Computed values

crystal	space group	case	expt.	method	remark	result
HfSnS₄	I4₁/a	(110) face, 8.8 Å thick film	-	PBE	-	ionization energy 6.00 eV
TiGeSi	Fdd2	(110) face, 6.4 Å thick film	-	PBEsol	-	surface formation energy 1.86 J/m2
CsRb₃Pt₂Cl₁₂	P4̄m2	-	-	PBE	-	ε∞ (isotropic average) 3.001; polarization-averaged long-wavelength refractive index 1.732
In₂ClI	C2/m	-	-	PBE	doubtful	harmonic average of the effective mass of holes over crystal directions 0.266 m₀
Al₃NPSb	Cm	Pᵢ (q = 0), cell size N_atoms = 36	-	PBEsol	-	DOS within ~0.4 eV of EF 0.154 states/eV per atom
Sr₂PbSnO₆	C2/m	-	-	SevenNet-0+D3(BJ) (machine-learned potential)	-	formation energy from the elements -2.11 eV/atom
Sn₄Se₅S₃	Cm	Sb_S (site 1 of 3), sublattice concentration 1/6	-	r²SCAN	-	cell parameter a 13.02 Å; b 7.647 Å; lattice constant c 7.713 Å; average nearest-neighbor distance at the 3-coordinate dopant site 2.935 Å; change in average atomic volume 1.196 %
BiPO₄	Cmcm	(001) face, 10.8 Å thick film	-	PET-MAD-S 1.6 (machine-learned potential)	-	surface formation energy 0.41 J/m2
wurtzite CuCl	P63mc	(10-10) surface, 9.9 Å film	-	BLYP	-	ionization energy 5.29 eV
Ta₂O₅	C2/m	V_O (q = 0) (site 2 of 3), O-rich limit, 28-atom supercell	-	MACE-MPA-0 (machine-learned potential)	-	formation energy E_f 5.82 eV
PdSb₂	Pa3̄	(001) face, 6.5 Å thick film	-	PBE	doubtful	DOS within ~0.2 eV of EF 0.285 states/eV per atom
Al₃InN₄	Pm3̄m	-	-	PBE	-	atomic volume 9.8 Å³/atom
AlBN₂	Pmc2₁	Hᵢ (q = 0), 64-atom cell, μi = μi(pure element)	-	MACE-MPA-0 (machine-learned potential)	-	formation energy E_f 1.58 eV
Hg₅SeTe₄	Cm	(010) face, 4.6 Å thick film	-	PBEsol	-	ionization energy 5.07 eV
TiTaSi₄	F222	(110) face, 6.2 Å thick film	-	PBEsol	-	surface formation energy 2.75 J/m2
LaIrSi3	I4mm	(100) surface, 8.5 Å film	-	BLYP	-	DOS within ~0.2 eV of EF 0.478 states/eV per atom
TaNbS2Se2	Cm	sheet, 1 layer	-	PET-MAD-S 1.6 (machine-learned potential)	doubtful: it includes the strain energy of another functional's geometry	formation energy from the elements -1.07 eV/atom
Th3Rh3Al2Ga	Amm2	-	-	r²SCAN	-	DOS within ~0.4 eV of EF 0.606 states/eV per atom; ΔH_mix relative to ThRhAl (P6̄2m) and ThRhGa (P6̄2m) -3.446 meV per atom
CsRbCu2O4	Amm2	(010) surface, 5.1 Å film	-	rSCAN	doubtful: it includes the strain energy of another functional's geometry	surface formation energy 0.18 J/m2
Co	Fm-3m	-	Co (cubic close-packed (fcc), nanocrystalline, Fm-3m): ordered moment 1.8 μB (film, 21.6 nm, for Co, 300 K, SQUID magnetometry)	r²SCAN	-	DOS within ~0.4 eV of EF 0.740 states/eV per atom; spin polarization near the Fermi level -65.41 %; largest local magnetic moment (spin contribution) 1.944 μB
RbNaMg₂F₆	P4/mmm	-	-	PBE	-	atomic volume 13.1 Å³/atom
zinc-blende GaSb	-	-	shear modulus 34.2 GPa (isotropic average of measured elastic constants), Young's modulus 76 GPa (sphalerite), C11 88.3 GPa (zincblende, 300 K), C12 40.33 GPa (single crystal, 293 K, ultrasonic), C44 43.2 GPa (ZnS type, single crystal, adiabatic), Poisson's ratio 0.3 (sphalerite)	PBEsol	-	Voigt–Reuss–Hill shear modulus 30.76 GPa; polycrystalline Young's modulus (Hill) 76.90 GPa; elastic stiffness coefficient c11 80.08 GPa; elastic stiffness coefficient c12 36.91 GPa; elastic stiffness coefficient c44 39.00 GPa; Poisson's ratio (Hill) 0.250
GeSb2Se2Te2	R-3m	(10-11) surface, 11.0 Å film	-	PBEsol	-	surface formation energy 0.29 J/m2
β-HgS	-	(110) face, 4.2 Å thick film	HgS (phase not stated): ionisation energy 5.9 eV (photoelectric threshold)	r²SCAN	-	ionization energy 5.75 eV